Within a test of r2SCAN+U's magnetic order (no splitting calculated), LiMn2F6 (P4_2nm) is found to have a mean altermagnetic splitting in HSE06 of 0.000 eV.
Within an optimally tuned hybrid (PBE-based), cubic MgZrF6 is found to have a tuned share of exact exchange at short range of 45.6 % and a spread of the Wannier function that it's tuned on of 0.59 Å².
Within DFT-PBE, SbF3 (R-3) is found to have a density of 3.38 g/cm³, an energy above competing phases of 27 meV/atom and a cohesive energy of 3.84 eV/atom. In the lab, SbF3 (Ama2) shows a cohesive energy of 3.66 eV per atom (heats of formation). In the lab, SbF3 (orthorhombic, Ama2) shows a density of 4.379 g/cm³ (294 K).
Mn11SiO24 (P2) was studied in r2SCAN+U, where its bulk modulus equals 236 GPa.
WCoB (P-62m) was studied in r2SCAN+rVV10, where its centre of the filled Co d states equals -2.92 eV.
Within DFT (r2SCAN), LuMnB4 (Cmmm) is found to have a density of 8.19 g/cm³, an energy above competing phases of -92 meV/atom, a cohesive energy of 6.08 eV/atom and a states at Fermi level of 0.28 per eV per atom.
Within DFT-PBE, RuBe3 (P6_3/mmc) is found to have a density of 5.69 g/cm³, an energy above competing phases of 12 meV/atom, a cohesive energy of 4.80 eV/atom and a states at Fermi level of 0.29 per eV per atom.
Within DFT-PBE, Fe2NiBe3 (P6_3/mmc) is found to have a net magnetic moment of 0.66 μB per atom.
chalcopyrite BeGeN2 was studied in DD-r2SCANH with spin-orbit coupling, where its calculated band gap equals 5.19 eV. Measurements on BeGeN2 (Pmc21) find a band gap of 4.9 eV (powder, diffuse reflectance).
Li2TiGeO5 (P1) was studied in DFT (r2SCAN), where its bulk modulus equals 76 GPa.
Within DFT (r2SCAN), La4Pt11Au3 (R-3m) is found to have a net magnetic moment of 0.00 μB per atom.
Within r2SCAN linear response, CsTcP (P4/nmm) is found to have a magnon bandwidth by linear response of 219 meV and a Curie-Weiss temperature by linear response of 167 K.
Within hybrid DFT (HSE06), SrYbO2 (R-3m) is found to have a calculated least direct gap of 0.84 eV.
Hg2RhTaO6 (C2/m) was studied in DFT (r2SCAN), where its density equals 10.91 g/cm³, its energy above competing phases equals 111 meV/atom and its cohesive energy equals 4.54 eV/atom.
K2O (I4/m) was studied in hybrid DFT (HSE06), where its calculated least direct gap equals 1.23 eV, its density equals 1.61 g/cm³ and its energy above competing phases equals 59 meV/atom. Measurements on K2O (cubic, Fm-3m) find a density of 2.32 g/cm³ (298 K).
YBi2 (C2/m) was studied in r2SCAN+rVV10, where its formation energy equals -0.66 eV per atom.